Calculated properties

According to hybrid DFT (HSE06), monoclinic Co6Ge5Mn6W (space group Cm, No. 8) (near configuration) has an average DOS within approximately ±0.4 eV of the Fermi level of 0.294 states/eV per atom, an electron spin polarization in an energy window around EF of -15.56 %, a M_tot per cell of 53.81 Bohr magnetons and a highest spin magnetic moment among all atomic sites of 3.794 Bohr magnetons.
At the DFT (r2SCAN) level, a (001)-oriented film of Nb2W (thickness of about 10 Å, with substitution of the outermost Nb by Si) shows a work function of 4.69 eV.
At the BEEF-vdW level, monoclinic C3Cr2Ta2 (space group C2/m, No. 12) shows an average DOS within approximately ±0.2 eV of the Fermi level of 0.486 states/eV per atom.
At the DFT (PBEsol) level, orthorhombic CuNi4Rh3 (space group Cmmm, No. 65) shows an atomic volume of 11.8 Å³ per atom.
According to r2SCAN-L, triclinic Au2B6Ni10Sr (space group P1, No. 1) (near configuration) (remark: doubtful: it includes the strain energy of another functional's geometry) has an E_int of the pair (< 0 for attraction) of -0.072 eV.
According to DFT (LDA), a (110) slab of tetragonal Ca4In5Y (space group P4/mmm, No. 123) (film 5.4 angstroms in thickness) has a calculated bandgap energy of 0.00 eV.
At the HISS+SOC level, a (100) slab of tetragonal AlI4Na (space group I-4, No. 82) (film 14.3 angstroms in thickness) shows a calculated bandgap energy of 5.09 eV.
According to DFT (r2SCAN), trigonal Pd7Rh2 (space group P-31m, No. 162) has a length of lattice vector a of 4.753 Å and a lattice constant c of 6.731 Å.
According to hybrid DFT (HSE06), Sr2RuGa (space group R3m) has a heat of formation of -0.20 eV atom⁻¹.
At the r2SCAN+rVV10 level, an atomically thin sheet of trigonal B2F2O3Sn (space group P31m, No. 157) (2 monolayers) shows a calculated bandgap energy of 0.19 eV. Experimentally, bulk B2F2O3Sn (P31m) has a band gap of 5.1 eV (powder, UV-vis reflectance).
According to r2SCAN+D3(BJ), an atomically thin sheet of tetragonal FeMnS2 (space group P-4m2, No. 115) (1-layer slab) (remark: doubtful: it includes the strain energy of another functional's geometry) has a heat of formation of -0.38 eV atom⁻¹.
According to hybrid DFT (HSE06), the neutral V_B defect (site 1 of 2) in hexagonal B3SnTa4 (space group P63/mmc, No. 194) (relative to the pure elements, supercell of 48 atoms) (remark: doubtful: it includes the strain energy of another functional's geometry) has an E_form of 1.93 eV.